Simulation summary

According to DFT-HSE06, Mg5SSeTe3 in R3m has a calculated smallest direct gap of 2.519 eV. According to DFT-HSE06, alpha-cadmium diphosphide (+2.4% biaxial strain in (001), no Poisson relaxation) has a calculated smallest direct gap of 2.397 eV, an energy relative to the unstrained cell of 11.70 meV/atom and a mean in-plane stress, positive in tension of 3.152 GPa. Experimentally, unstrained CdP2 (P43212) has a band gap of 2.02 eV (single crystal, 293 K). At the DFT-HSE06 level, ZnPb3Se2Te2 in R-3m (in the Pb3CdSe2Te2 lattice) shows a calculated smallest direct gap of 0.884 eV. According to RS-DDH, cristobalite-type BAsO4 in I-4 (+2.4% biaxial strain in the (110) plane) has a calculated smallest direct gap of 8.576 eV. At the GW (G0W0 from r2SCAN) level, CaAg2O4 in I41/a shows a calculated smallest direct gap of 2.393 eV. At the DFT-HSE06 level, In2C3N6 in C2/m (uniaxial strain ε = +1.5% along [100]) shows a calculated smallest direct gap of 2.839 eV. According to DFT-HSE06, ordered Mg0.5Cd0.5O in R3m (at p = 4 GPa) has a calculated smallest direct gap of 2.207 eV. According to GW (G0W0 from HSE06), B3NP2 in Imm2 (uniaxial strain ε = +2.4% along [001]) has a calculated smallest direct gap of 2.332 eV. At the DFT-HSE06 level, TiSi3C4 in P3m1 (at p = 2.5 GPa) shows a calculated smallest direct gap of 2.171 eV. According to HISS, Cd4SSe3 in R3m (-1% biaxial strain in the (0001) plane) has a calculated smallest direct gap of 1.942 eV, an energy relative to the unstrained cell of 1.693 meV/atom and a mean in-plane stress, positive in tension of -0.988 GPa. At the DFT-HSE06 level, AgCsTe in P-6m2 shows a calculated smallest direct gap of 1.438 eV. At the DFT-HSE06 level, Pb3S2Te in P-3m1 shows a calculated smallest direct gap of 1.009 eV. At the DFT-HSE06 level, Li2TeBr4I2 in I4/m shows a calculated smallest direct gap of 1.212 eV and a hole mass (harmonic mean over directions) of 0.122 m_e. At the vdW-DF2 level, Mg2KCsSb2 in P4mm shows a calculated smallest direct gap of 0.812 eV. According to DD-r2SCANH, yttrium orthoniobate (YNbO4) in Cmc21 has a calculated smallest direct gap of 5.420 eV. In the lab, YNbO4 (C2/c) shows a band gap of 4.4 eV (transmittance). At the DFT-HSE06 level, AgSbS in C2/m (at p = 1.5 GPa) (remark: doubtful: this method may have relaxed the cell to another structure than the given one) shows a calculated smallest direct gap of 0.767 eV. At the DFT-HSE06 level, GaAlIn2P2Sb2 in Cm shows a calculated smallest direct gap of 1.007 eV. At the DFT-HSE06 level, Al2InY4N7 in R3m (in the Sc4InAl2N7 lattice) shows a calculated smallest direct gap of 1.993 eV. According to LC-ωPBE, antifluorite dicalcium germanide (+1.5% isotropic strain within the (001) plane) has a calculated smallest direct gap of 5.035 eV. At the DFT-HSE06 level, RbMgZnBO3Br2 in R3 shows a calculated smallest direct gap of 5.529 eV. According to optB88-vdW, AlCu2BSe4 in I-4 has a calculated smallest direct gap of 1.329 eV. At the r2SCAN+rVV10 level, YZnPO in R-3m shows a calculated smallest direct gap of 1.606 eV. At the DFT-HSE06 level, RhRbNa2Cl6 in R3 shows a calculated smallest direct gap of 3.634 eV. According to DFT-HSE06, CdCaSrTeO6 in Cm (in the SrCaMgTeO6 lattice) has a calculated smallest direct gap of 4.283 eV. According to DD-RSH-CAM, NiAs-type magnesium selenide in P63/mmc has a calculated smallest direct gap of 3.628 eV. In the lab, MgSe (zinc blende, F-43m) shows a band gap of 4.05 eV (300 K). At the B1WC level, Al2GaN3 in P-3m1 (uniaxial strain ε = +1% along [11-20]) shows a calculated smallest direct gap of 5.381 eV. In experiments on Al2GaN3 (alloy, P63mc), the band gap is 4.87 eV (film, optical transmittance and reflectance). According to DFT-HSE06, Na2Cs2STe in P4mm has a calculated smallest direct gap of 2.983 eV. According to DFT-HSE06, PbScO2Cl in I4mm has a calculated smallest direct gap of 4.500 eV. According to DFT-HSE06, Zn2GeSeS3 in Cm has a calculated smallest direct gap of 3.286 eV. At the WC level, ordered In0.4Sc0.6N in C2/m shows a calculated smallest direct gap of 1.317 eV. According to DD-PBE0, Li2NaRbSe2 in P4mm has a calculated smallest direct gap of 3.506 eV. According to DFT-HSE06, B7NP6 in I-4m2 (-3.6% uniaxial strain along [001], other dimensions held) has a calculated smallest direct gap of 1.121 eV, an energy relative to the unstrained cell of 17.78 meV/atom and a uniaxial stress, positive in tension of -14.82 GPa.